DFT results

Compound & Space group & System & Theory & Remark & Result & expt. \\
\hline
trigonal Be$_{2}$MgP$_{2}$ & #164 & - & DFT-PBEsol & - & lowest optical phonon at the zone centre (negative if imaginary) 161.9 cm⁻¹ & - \\
trigonal Zn$_{2}$CdS$_{3}$ & #156 & -3% strain applied along the [11$\bar{2}$0] axis & CHGNet 0.3.0 (machine-learned potential) & - & volume 21.9 Å³/atom & - \\
orthorhombic BiCuH$_{4}$ & #65 & - & DFT (r2SCAN) & - & volume 11.3 Å³/atom & - \\
Ru3RhCo2Al6 & Cm & -2.4% biaxial strain in the (001) plane & DFT-PBE & - & volume 12.5 Å³/atom & - \\
rhombohedral In$_{3}$VO$_{6}$ & #146 & - & r2SCAN+rVV10 & - & density of states within about 0.2 eV of the Fermi level 0.046 states/eV per atom; spin polarisation near the Fermi level 81.10 %; largest spin moment on one atom 1.811 μB & - \\
monoclinic Ta$_{3}$LaO$_{9}$ & #12 & -1% strain applied along the [010] axis & DFT-PBEsol & doubtful & hole mass (harmonic mean over directions) 1.613 m_e & - \\
Zn2SiO4 & Pbam & - & SevenNet-l3i5 (machine-learned potential) & - & volume 9.5 Å³/atom & Zn2SiO4 (R-3): volume = 12.52 Å³/atom (diffraction) \\
V3Mn3Sn2 & Pm & - & MACE-MPA-0 (machine-learned potential) & - & volume 14.9 Å³/atom & - \\
trigonal ZrSi$_{3}$C$_{2}$Ge$_{2}$ & #156 & - & DFT-PBEsol & - & volume 14.8 Å³/atom & - \\
SrAl2ZrO6 & Imm2 & +1.6% biaxial strain in the (001) plane & HSE06@PBE & - & calculated band gap 5.50 eV & - \\
wurtzite GaN & P63mc & - & DFT-PBE & - & lattice constant a 3.222 Å; lattice constant c 5.248 Å; density 5.895 g/cm³; mean distance to the nearest neighbour 1.969 Å & a = 3.19, c = 5.189 Å, density = 6.15 g/cm³ (wurtzite) \\
white tin (tin) & - & -2.4% strain applied along the [110] axis & PBE+D3(BJ) & - & calculated band gap 0.00 eV & unstrained Sn (I41/amd): band gap = 0 eV (a metal, no gap) \\
alpha-molybdenum disilicide & - & +2.4% strain applied along the [001] axis & DFT-PBE & - & lowest optical phonon at the zone centre (negative if imaginary) 265.1 cm⁻¹ & - \\
orthorhombic Co$_{5}$PtFeMn & #47 & - & DFT (r2SCAN) & - & net magnetic moment 1.95 μB/atom & - \\
tetragonal LiSbHf$_{2}$O$_{6}$ & #121 & under an applied pressure of 4 GPa & DFT-PBEsol & - & lattice constant a 5.512 Å; lattice constant c 8.109 Å; density 7.842 g/cm³; mean distance to the nearest neighbour 2.116 Å; shortest distance from Li to its first shell of neighbours 2.537 Å; longest distance from Li to its first shell of neighbours 2.756 Å & - \\
SnSi4 & R3m & -1.2% biaxial strain in the (0001) plane & DFT-PBEsol & - & energy relative to the unstrained cell 3.364 meV/atom; mean in-plane stress, positive in tension -1.984 GPa & - \\
trigonal CrIn$_{2}$O$_{6}$ & #162 & +3% [0001] uniaxial strain, lateral dimensions fixed & DFT-PBEsol & - & energy relative to the unstrained cell 7.656 meV/atom; uniaxial stress, positive in tension 7.687 GPa & - \\
ScPb2SbO6 & Imm2 & -1.6% biaxial strain in the (100) plane & AM05 & - & hole mass (harmonic mean over directions) 0.653 m_e & - \\
Sc4In3N7 & C2/m & +1% uniaxial strain along [010] & SevenNet-l3i5 (machine-learned potential) & - & volume 12.3 Å³/atom & - \\
hexagonal SnGe & #194 & - & DFT (LDA) & - & density of states within about 0.2 eV of the Fermi level 0.526 states/eV per atom & - \\
cubic Li$_{4}$Br$_{3}$Cl & #221 & shear strain of +1.12% between the [001] and [110] directions & DFT-PBE & - & mean electron effective mass 0.38 m_e & - \\
skutterudite NiSb$_{3}$ & - & using the RhSb$_{3}$ cell parameters & DFT-PBE & - & lowest optical phonon at the zone centre (negative if imaginary) 61.12 cm⁻¹ & - \\
monoclinic SnRuSr$_{2}$O$_{6}$ & #12 & - & DFT-PBEsol & doubtful: it includes the strain energy of another functional's geometry & formation energy -2.13 eV/atom & - \\
tetragonal TaAlCa$_{2}$O$_{6}$ & #123 & - & DFT-PBE & - & mean electron effective mass 0.42 m_e & - \\
orthorhombic Mg$_{3}$Sb$_{2}$As$_{2}$P$_{2}$ & #35 & - & revTPSS & - & calculated band gap 0.00 eV & - \\
tetragonal MoCr$_{2}$O$_{9}$ & #123 & - & DFT (r2SCAN) & - & net magnetic moment 0.03 μB/atom & - \\
SiO2 & I-4m2 & - & SevenNet-l3i5 (machine-learned potential) & - & formation energy -2.77 eV/atom & SiO2 (alpha quartz, P3121): formation enthalpy = -910.94 kJ/mol \\
C15 Ni$_{2}$La & #227 & -1.5% equibiaxial strain in (001) & PET-OMAD-S (machine-learned potential) & - & energy relative to the unstrained cell 2.194 meV/atom; mean in-plane stress, positive in tension -1.581 GPa & - \\
HfZrSe4 & I-4m2 & +1.5% biaxial strain in the (001) plane & DFT-PBEsol & - & strain normal to the (001) plane -0.780 % & - \\
tetragonal SnZrBa$_{2}$O$_{6}$ & #123 & - & SevenNet-0 (machine-learned potential) & - & formation energy -2.77 eV/atom & - \\
indium(III) telluride & - & isolated sheet & PBE+D4 & - & formation energy -0.18 eV/atom & - \\
tetragonal MgReSbBi & #139 & - & MACE-MPA-0 (machine-learned potential) & without LO-TO splitting & highest zone-center phonon frequency 218 cm-1 & - \\